DFT results

compound & space group & method & atomic volume [Å³ per atom] & experiment \\
\hline
ZrTiRu2Rh2Al2 & P-4m2 & HSE & 14.4 & - \\
Be$_4$Hf$_3$ScGe$_4$ & #164 & GGA-PBEsol & 14.6 & - \\
KBa3AgHgBi2 & Pmm2 & r2SCAN+rVV10 & 36.4 & - \\
MgAl2GeN4 & Pmn21 & r2SCAN+rVV10 & 11.0 & - \\
SnGa$_2$BaO$_6$ & #176 & HSE & 14.8 & - \\
Ni$_3$Ge$_2$ & #51 & r²SCAN & 12.5 & - \\
Pd$_2$S & #134 & r²SCAN & 18.2 & - \\
ordered Ga$_{0.75}$Al$_{0.25}$N & #186 & r²SCAN & 11.1 & - \\
SnInAg$_4$CsAs$_4$Se$_{12}$ & #82 & r2SCAN+rVV10 & 28.1 & - \\
Ir$_3$Rh$_2$AgAs$_4$Te$_8$ & #147 & r2SCAN+rVV10 & 21.4 & - \\
CoNi4 & I4/m & r²SCAN & 10.5 & - \\
Cu3Si & Pmmn & r²SCAN & 11.6 & - \\
Nb$_3$TeIBr$_3$Cl$_3$ & #8 & r2SCAN+rVV10 & 27.0 & - \\
MgP$_4$ & #92 & r2SCAN+rVV10 & 19.4 & MgP4 (P21/c): volume 19.46 Å³/atom (diffraction) \\
Ni3GaTe2 & P63/mmc & r²SCAN & 18.7 & - \\
Th$_3$N$_2$ & #164 & r²SCAN & 20.5 & - \\
gamma′-V$_2$O$_5$ & - & r2SCAN+rVV10 & 13.1 & V2O5 (Pmmn): volume 12.65 Å³/atom (diffraction) \\
Mg$_3$N$_2$ & #160 & r²SCAN & 12.6 & - \\
La2BeO4 & Pnma & HSEsol & 14.8 & - \\
Ba2C6N & P-3m1 & r²SCAN & 15.0 & - \\
Sn$_7$TiMg$_8$N$_{16}$ & #1 & r²SCAN & 13.7 & - \\
Re$_4$Na$_3$O$_{12}$ & #204 & r²SCAN & 11.6 & - \\
eta-Ta$_2$N$_3$ & #62 & r²SCAN & 9.9 & - \\
Mg$_2$LiO$_2$F & #164 & r2SCAN+U & 9.9 & - \\
Bi2SbAs & R3m & r2SCAN+rVV10 & 30.5 & - \\
V$_4$CP$_3$ & #164 & r²SCAN & 12.5 & - \\
Y2W3O12 & P21/c & r²SCAN & 13.3 & - \\
CdIn4P4S & R3m & r²SCAN & 25.7 & - \\
Ti4Ge2N7 & P-3m1 & r2SCAN+rVV10 & 10.4 & - \\
Al$_5$C$_3$N & #194 & HSE & 11.1 & Al5C3N (P63mc): volume 11.22 Å³/atom (diffraction) \\
Ti$_4$YLuLa$_2$O$_{10}$S$_4$ & #38 & r²SCAN & 15.4 & - \\
Mg7Sn2Sb2 & R-3m & r2SCAN+rVV10 & 25.7 & - \\